Computed values

Compound; Space group; Case; Functional; Remark; Result; experiment
A7 Sb(11-20); -; 13.1 Å film; DFT (LDA); doubtful: it includes the strain energy of another functional's geometry; surface energy per unit area 0.58 J m-2; -
HfZr2TiO8; C222; -; PBE0; -; "theoretical maximum bandgap in the neighbourhood of the Fermi energy 5.324 eV; theoretical HOMO-LUMO energy gap ΔEHL 5.324 eV"; -
Ti4TaNb2Al9; Pmmm, #47; neutral antisite Ta on the Nb sublattice (site 1 of 2), 32-atom cell, from the pure elements; DFT (LDA); -; E_f 0.14 eV; -
Fe3Co2(001); I4/mmm, #139; 21.1 Å film; DFT-PBEsol; -; theoretical band-gap energy 0.00 eV; -
Cd3HgSe4; R3m, #160; neutral Hg vacancy, 32-atom cell, from the pure elements; PET-OMat-S (machine-learned potential); -; E_f 2.03 eV; -
SiGe3; Cmcm; -; SevenNet-0 (machine-learned potential); -; formation energy from the elements -0.02 eV per atom; -
Fe3NiB2; Fmm2; -; PET-OMat-S (machine-learned potential); -; mean atomic volume 9.0 Å³ per atom; -
Pb3ZrTi2O9; P4mm; neutral O vacancy (site 1 of 6), 30-atom cell, from the pure elements; DFT-PBE; -; E_f 5.18 eV; -
HfGeO4(001); I4_1/a, #88; 5.3 Å film; DFT (LDA); -; ionization potential (IP) 7.58 eV; -
Heusler LiAg2Sn; -; In-for-Sn substitution, 1 in 8; DFT-PBEsol; -; DOS within ~0.4 eV of EF 0.238 states/eV per atom; -
NiAs-type CrTe; P63/mmc; Br substituting for Te, 8.33% Br; DFT (r2SCAN); -; "cell parameter a 4.123 Å; c lattice constant 6.471 Å; average bond length at the dopant site (6 nearest neighbors) 2.936 Å; volume change per atom 0.319 %"; -
CuZnAl4; I422, #97; -; DFT-PBE; -; DOS within ~0.4 eV of EF 0.274 states/eV per atom; -
HfWN2; P-6m2, #187; -; DFT (LDA); doubtful: it includes the strain energy of another functional's geometry; formation energy from the elements -1.32 eV per atom; -
PdCuSi3Ge; R3m, #160; -; r2SCAN+rVV10; -; formation energy from the elements 0.05 eV per atom; -
YLuTa2O8; P2, #3; neutral native Lu interstitial, 24-atom cell, from the pure elements; SevenNet-l3i5+D3(BJ) (machine-learned potential); -; E_f 2.66 eV; -
Si6CN7; Pm; close pair; DFT (LDA); doubtful: it includes the strain energy of another functional's geometry; pair binding energy (negative = bound) -0.076 eV; -
GaAl2PAs2; Imm2; (010) surface, 18.0 Å film; PBE+D3(BJ); -; theoretical smallest direct gap 1.664 eV; -
SrCu2O2; I4_1/amd, #141; -; hybrid DFT (HSE06); -; "theoretical maximum bandgap in the neighbourhood of the Fermi energy 3.282 eV; theoretical HOMO-LUMO energy gap ΔEHL 3.282 eV"; band gap 3.3 eV (298 K)
BaCoNiAs2; I-4m2, #119; -; PET-OMat-S (machine-learned potential); -; "Hill shear modulus 27.46 GPa; Young's modulus (Voigt–Reuss–Hill average) 72.06 GPa; elastic constant C11 119.4 GPa; elastic constant C12 27.25 GPa; elastic constant C13 52.12 GPa; elastic constant C33 76.28 GPa"; -
zinc-blende InSb; F-43m, #216; Se-for-Sb substitution, 1 in 16; LAK; doubtful: it includes the strain energy of another functional's geometry; substitutional energy -0.42 eV; -
PbSn2O3; Pmmn; -; rev-vdW-DF2; -; theoretical smallest direct gap 2.129 eV; -
Mg3Zn2HgO6; C2; (100) surface, 4.9 Å film; PBE0+D4; -; theoretical smallest direct gap 3.808 eV; -
alpha-AgF2; Pbca; -; r2SCAN+D3(BJ); -; formation energy from the elements -1.30 eV per atom; formation enthalpy -354 kJ/mol (298.15 K)
fcc Cu(110); -; 5.1 Å film; PBEsol+D3(BJ); -; work function φ 4.56 eV; work function 4.48 eV (single crystal, (110) face, photoelectric yield)